First-principles data

| formula | symmetry | case | measured | functional | result |
|---|---|---|---|---|---|
| fcc palladium (001) | - | film 5.8 angstroms in thickness | - | PBE+SOC | mean density of states in a window of roughly ±0.2 eV centred on E_F 2.122 states/eV per atom |
| cobalt (110) | Fm-3m | film 8.6 angstroms in thickness | Co (fcc, Fm-3m): work function 5 eV | DFT (LDA) | electron work function 3.9 eV |
| SnSi4C3Ge2 | P3m1 | neutral vacancy on the Ge sublattice (V(Ge)) (3-fold site), 30-atom host supercell | - | DFT-PBEsol | mean density of states in a window of roughly ±0.4 eV centred on E_F 0.150 states/eV per atom |
| Ba2LaNbO6 | C2/m | - | volume 15.61 Å³/atom (300 K, diffraction) | PET-OMAD-S (machine-learned potential) | volume 16 Å³ per atom |
| WMo3S8 | P-6m2 | Bi substituting for S (site 1 of 4), 1 in 24 | - | rVV10 | substitutional energy 3.0 eV |
| MgZn5O6 | P3m1 | neutral O vacancy (site 2 of 6), 36-atom cell, from the pure elements | - | DFT-PBEsol | defect formation enthalpy ΔH_f 3.9 eV |
| titania | - | (001) film, around 9 angstroms thick, outermost oxygen swapped out for sulfur | - | RPBE | E_vac − E_VBM 7.1 eV |
| tungsten disulphide | P63/mmc | sheet, 2-layer slab | WS2 (R3m): ionisation energy 5.74 eV (film, 1 layer) | HSE03 | E_vac − E_VBM 5.6 eV |
| gallium sesquisulfide (11-20) | R-3c | film 12.4 angstroms in thickness | - | DFT-PBE | nearest-neighbor distance averaged over all atoms 2.292 Å; slab thickness between the outermost nuclei 12.93 Å; minimum distance between any two atoms 2.242 Å |
| 2H-tantalum(IV) sulfide | - | sheet, 1L | - | rev-vdW-DF2 | calculated bandgap energy 0.0 eV |
| Zn6Te2S3Se | Pmm2 | - | - | Stillinger-Weber (force field) | bulk elastic modulus 88 GPa |
| ordered Hf0.5Zr0.5O2 (010) | P21/m | film 7.2 angstroms in thickness | - | DFT-PBE | electron affinity (EA) 2.3 eV |